DFT results

Within HSE, a (10-10) slab of La$_3$PtRh$_2$Sn$_3$ (P-62m) (19.4-Å-thick slab) is found to have a calculated band gap of 0.00 eV.

Within DFT-LDA, the (110) surface of TiNbMoZn (P4mm) (4.6 Å film) is found to have a calculated band gap of 0.00 eV.

Within HSE, a (110) slab of GePd$_5$RuSi$_2$ (Amm2) (3.5-Å-thick slab) is found to have a calculated band gap of 0.00 eV.

HfSSe (C2/c) was studied in HSE06+D3, where its calculated band gap equals 1.49 eV.

A (100) slab of AlIn$_4$P$_4$Sb (I-4m2) (6.3-Å-thick slab) was studied in r²SCAN, where its calculated band gap equals 0.00 eV.

A (0001) slab of Sn$_2$V (P6$_2$22) (7.3-Å-thick slab) was studied in HSE, where its calculated band gap equals 0.00 eV.

The (110) surface of LiTlHgTe2 (C2/m) (8.6 Å film) was studied in r²SCAN, where its calculated band gap equals 1.46 eV.

Within HSEsol, Pb2Cd2SnSe5 (R-3m) is found to have a calculated band gap of 0.79 eV.

Within HISS, a (001) slab of Mo$_6$Ta$_5$W (Immm) (6.8-Å-thick slab) is found to have a calculated band gap of 0.00 eV.

Within HSE, a (11-20) slab of AgAl$_2$Co (P-3m1) (8.5-Å-thick slab) is found to have a calculated band gap of 0.00 eV.

Within PBEsol+DMFT, a (010) slab of FeGaGe (Fddd) (8.5-Å-thick slab) is found to have a calculated band gap of 0.00 eV.

The (001) surface of TlCl (Fm-3m) (12.7 Å film) was studied in GW (G₀W₀@r²SCAN), where its calculated band gap equals 5.12 eV. Experiment gives bulk TlCl (Pm-3m) a band gap of 3.22 eV (indirect).

A thin (100)-oriented layer of Fe$_4$Ni$_5$Pd$_4$ (thickness t ≈ 9 Å (ordered-cell indices)) was studied in HISS, where its calculated band gap equals 0.00 eV.

A (001) slab of InLa$_4$Rh (C2/c) (11.2-Å-thick slab) was studied in HISS, where its calculated band gap equals 0.00 eV.

A (10-10) slab of Fe$_5$Sn (P-3m1) (7.1-Å-thick slab) was studied in r²SCAN, where its calculated band gap equals 0.00 eV.

α-gallium dibromide was studied in HSE, where its calculated band gap equals 4.00 eV.

Hf$_2$N$_2$Se (P6$_3$/mmc) was studied in HSE, where its calculated band gap equals 1.46 eV.

The (110) surface of Ti3GaO (Cmcm) (8.9 Å film) was studied in HSE, where its calculated band gap equals 0.00 eV. When bulk Ti3GaO (Cmcm) is measured, the band gap is 0 eV (metallic, no gap).

Within HSE, a (001) slab of I$_5$Na$_4$Tl (Immm) (11.5-Å-thick slab) is found to have a calculated band gap of 3.66 eV.

The (010) surface of K2Ti2O5 (C2/m) (7.5 Å film) was studied in HSE, where its calculated band gap equals 5.33 eV.

Cu$_3$P$_2$Y (P-3m1) was studied in HSE, where its calculated band gap equals 0.00 eV.

Br$_4$Cs$_2$I$_2$Sn (I4/mmm) was studied in GGA-PBEsol, where its calculated band gap equals 0.60 eV. As measured, Br4Cs2I2Sn (alloy, Fm-3m) has a band gap of 1.63 eV (film, from diffuse reflectance spectra).

A (110) slab of MgSr$_2$Zn (Fm-3m) (5.6-Å-thick slab) was studied in HSE, where its calculated band gap equals 0.00 eV.

Within PBEsol+DMFT, a (001) film of CoRh2Te4 (about 12 Å thick (on the ordered crystal's own axes)) is found to have a calculated band gap of 0.00 eV.